Computed values

Compound; Symmetry; System; Functional; Remark; Computed energy band gap [eV]; lab value
Al4TeSe2S; #156; -; HSE06@PBE; -; 1.18; -
tetragonal WO3; #129; +2% uniaxial strain parallel to [110]; HSE06@PBE; -; 2.17; unstrained WO3 (phase not stated): band gap = 2.8 eV (indirect, approximate)
corundum-type In2O3; #167; -; vdW-DF-C09; -; 1.03; optical gap = 3.7 eV (corundum (α))
CdZnS2; #115; -; GW (G₀W₀@PBE); -; 2.20; -
α-CsPbBr3; -; -; HSE06@PBE; -; 2.12; -
WMo3SSe7; -; 2D form, +2% in-plane biaxial strain; GGA-PBEsol; -; 1.20; -
3R-InSe; -; -3% uniaxial strain parallel to [0001]; GW (G₀W₀@PBE); doubtful: a single step from semilocal orbitals may not be sound here; 0.40; unstrained InSe (γ, R3m): band gap = 1.29 eV
AsGaSe2Te; R3m; -; vdW-DF-C09; -; 0.00; -
TiRuIrAl; P4mm; -1% uniaxial strain along [110]; GGA-PBE; -; 0.00; -
Sr2MoO4; #139; constrained to the Sr2VO4 lattice; revPBE; -; 0.00; unstrained Sr2MoO4 (I4/mmm): band gap = 0 eV (a metal, no gap)
α-quartz GeO2; -; -; HSE; -; 5.31; band gap = 6.6 eV (hexagonal, quartz type)
SrSi2; P4132; -; r²SCAN; -; 0.00; band gap = 0.04 eV (SrSi2 type, thermal gap from carrier density at 180-300 K, Hall carrier density)
Li3PS2Se2; #42; -; HSE03; -; 2.60; -
Ge5Si; #44; (001) plane strained biaxially by +0.75%; HSE06@PBE; -; 0.81; -
CdZnW2O8; #3; -; HSE06@PBE; -; 4.68; -
ZrSn2S6; -; sheet, on the lattice of TiSn2S6; HSE03; -; 1.53; -